wurtzite InSb by PET-OMAD-S (machine-learned potential) => volume 35 Å³/atom; vs experiment: InSb (F-43m): volume 33.85 Å³/atom (diffraction)
NbWS4 (space group P-6m2), Sb substituting for S (next to 3 Nb), 25% Sb by LDA => density of states within about 0.4 eV of the Fermi level 0.235 states/eV per atom
SnGeSSe(11-20) (space group R3m, no. 160), d_slab = 8.0 Å by PBEsol => mean distance to the nearest neighbour 2.527 Å, distance between the film's outermost nuclei 6.125 Å, shortest distance between two atoms 2.440 Å
SiGe7 (space group P3m1) by PBEsol => lattice constant a 3.990 Å, lattice constant c 13.08 Å
Zr2Si (space group I4/mcm), (101) surface, 8.2 Å film by PBEsol => work function 3.4 eV
FeAl (space group Pm-3m) by LDA (remark: doubtful: it includes the strain energy of another functional's geometry) => formation energy -0.4 eV/atom; vs experiment: formation enthalpy -51.1 kJ/mol, or -0.265 eV/atom (298 K)
NbC (space group I4/mmm, no. 139), substitutional P impurity at the C site (PC), 1-in-16 doping, with +1.6% equibiaxial strain parallel to (001) by PBEsol => density of states within about 0.4 eV of the Fermi level 0.349 states/eV per atom
InBAs2 (space group R3m), (11-20) surface, 3.8 Å film by revPBE+D3(BJ) => surface energy 0.5 J/m2
TaMoTe4 (space group P-6m2, no. 187), neutral interstitial O (O(i)), 24-atom simulation cell by PBE (remark: doubtful: the average over energy may be far from the value at the Fermi level itself, and can even change the other way) => density of states within about 0.4 eV of the Fermi level 0.413 states/eV per atom
Pt2GeSi (space group Pmma, no. 51) by PBE (remark: doubtful: it includes the strain energy of another functional's geometry) => formation energy -0.4 eV/atom
InGaN2 (space group P-4m2, no. 115), neutral In vacancy (VIn), 32-atom simulation cell by PBEsol => net spin moment of the cell 3 μB, largest spin moment on one atom 0.462 μB
ilmenite-type ZnTiO3(0001), d_slab = 9.2 Å by PBEsol => surface energy 0.6 J/m2